orthorhombic NGO | B3LYP | volume per atom 12 A^3/atom [experimental value: volume 11.44 Å³/atom (diffraction)]
Cr3C2 (chrome carbide) (No. 62) | revPBE | magnetization M 0.0 μB per atom
B1 lead sulphide | LDA | isotropic shear modulus 33.3 GPa | isotropic modulus of elasticity E 85.2 GPa | isotropic transverse contraction ratio 0.279 | elastic modulus C11 162 GPa | elastic modulus C12 15.1 GPa | elastic modulus C13 15.1 GPa [experimental value: shear modulus 32.6 GPa (galena, 293 K), Young's modulus 84 GPa (cubic, polycrystal, 293 K, isotropic average from single-crystal data), Poisson's ratio 0.28 (300 K, ultrasonic pulse-echo), C11 127 GPa (galena, single crystal, 298 K), C12 29.8 GPa (galena, single crystal, 298 K)]
AlB2-type vanadium diboride (No. 191) | revPBE+D3 | volume per atom 7 A^3/atom [experimental value: volume 7.82 Å³/atom (diffraction)]
tetragonal thallium monoselenide | r²SCAN0 | theoretical Eg^dir 2.12 eV [experimental value: smallest direct gap 1.05 eV (along c, polarised optical measurement)]
strontianite (strontium carbonate) (No. 62) | RPBE | isotropic shear modulus 25.0 GPa | isotropic modulus of elasticity E 64.1 GPa | isotropic transverse contraction ratio 0.281 | elastic modulus C11 64.6 GPa | elastic modulus C12 22.9 GPa | elastic modulus C13 30.5 GPa [experimental value: shear modulus 32 GPa (strontianite (aragonite type), single crystal, 298 K, aggregate from single-crystal stiffnesses, Brillouin spectroscopy)]
Eu3S4 (I-43d) | r2SCAN | cell length a 8.582 Å [experimental value: a = 8.537 Å (Th3P4 type)]
CrF3 (chromium trifluoride) (No. 167) | PBE | cell length a 5.116 Å | unit-cell parameter c 13.305 Å [experimental value: a = 4.989, c = 13.219 Å (VF3 type)]
ZnHo2BaO5 (No. 62) | r²SCANh | cell length a 12.248 Å | lattice parameter b 5.670 Å | unit-cell parameter c 7.014 Å [experimental value: a = 12.348, b = 5.715, c = 7.074 Å (diffraction, on the paper's own axes)]
1T-ZrSe2 (P-3m1), on the r2SCAN+rVV10 structure | HSE06 | theoretical VBM–CBM gap 1.0 eV [experimental value: optical gap 1.2 eV (C6 (CdI2 type), 298 K)]
MnI2 (P-3m1) | rev-vdW-DF2 | enthalpy of formation -0.4 eV/atom [experimental value: formation enthalpy -243 kJ/mol (298 K)]
spinel cadmium ferrite (No. 227) | PBEsol | cell length a 8.354 Å [experimental value: a = 8.73 Å (spinel, 293 K)]
BeAlSiO5H (No. 14) | PBEsol | static εr 7 [experimental value: static permittivity 6.64 (a mean over directions, by parallel-plate capacitance, on a single crystal)]
NiBa3Sb2O9 (No. 186) | BLYP | spin contribution to the Ni magnetic moment 1.46 Bohr magnetons
chalcopyrite cadmium silicon arsenide | PBE0 | high-frequency dielectric constant 10.3 [experimental value: electronic permittivity 11.6 (in the basal plane)]
Li2B4O7 (I41cd) | LDA | elastic modulus C33 46.1 GPa | elastic modulus C44 54.3 GPa | elastic modulus C66 56.0 GPa [experimental value: C33 56.8 GPa (tetragonal (4mm), single crystal), C44 57.3 GPa (tetragonal), C66 47.5 GPa (single crystal, 298 K)]
V4Ag11KO16 (No. 61) | B3LYP | theoretical VBM–CBM gap 2.8 eV
orthorhombic barium iodide (No. 62) | HSE06, corrected for spin-orbit coupling | enthalpy of formation -2.0 eV/atom [experimental value: formation enthalpy -602 kJ/mol (298 K)]
L12-ordered Pt3Co | BLYP | enthalpy of formation -0.1 eV/atom
chalcopyrite zinc germanium arsenide | rev-vdW-DF2 | enthalpy of formation -0.2 eV/atom [experimental value: formation enthalpy -73.2 kJ/mol, or -0.19 eV/atom]
Bi2Mo3O12 (dibismuth trimolybdenum dodecaoxide) (No. 14), geometry optimized at the r²SCAN-D4 level | r2SCAN | high-frequency dielectric constant 5.15
ZnNd2BaO5 (No. 140) | PBE+D3 | cell length a 6.762 Å | unit-cell parameter c 11.583 Å [experimental value: a = 6.747, c = 11.537 Å]
C15b Ni5Zr | BEEF-vdW | spin contribution to the Zr magnetic moment 0.04 Bohr magnetons | spin contribution to the Ni magnetic moment 0.36 Bohr magnetons
CaTaO2N (calcium tantalum oxynitride) (No. 26) | PBEsol | enthalpy of formation -2.5 eV/atom
Nd2Te3 (neodymium sesquitelluride) (No. 62), using the r2SCAN-rVV10 relaxed structure | r²SCAN0 (remark: 4f levels left out) | theoretical VBM–CBM gap 1.2 eV [experimental value: Nd2Te3 (phase not stated): band gap 0.8 eV]
KInTe2O6 (No. 62) | HSE06+D3 | theoretical Eg^dir 3.96 eV
portlandite hydrated lime | MS2 | elastic modulus C33 40.8 GPa | elastic modulus C44 9.7 GPa | elastic modulus C66 35.4 GPa [experimental value: C33 35.4 GPa (single crystal, Brillouin scattering), C44 11.4 GPa (single crystal, Brillouin scattering), C66 35 GPa (portlandite, single crystal, Brillouin spectroscopy)]
perovskite KCoF3 (Pm-3m) | BLYP (remark: the highest of several) | longitudinal optical phonon frequency at the Γ point 447 cm-1
orthorhombic chromium monoboride | MS2 | volume per atom 8 A^3/atom [experimental value: volume 8.50 Å³/atom (diffraction)]
SnGa4Se7 (No. 7), using the r2SCAN-rVV10 relaxed structure | G0W0 from r²SCAN | theoretical VBM–CBM gap 3.0 eV [experimental value: band gap 2.55 eV]
LiNb3O8 (P21/c) | HSE06+D3 | cell length a 7.394 Å | lattice parameter b 4.969 Å | unit-cell parameter c 15.148 Å | β 107.52 deg [experimental value: a = 7.456 Å (powder X-ray diffraction, on the paper's own axes)]
B2 MgLa (No. 221) | optB88-vdW | volume per atom 31 A^3/atom [experimental value: volume 31.17 Å³/atom (diffraction)]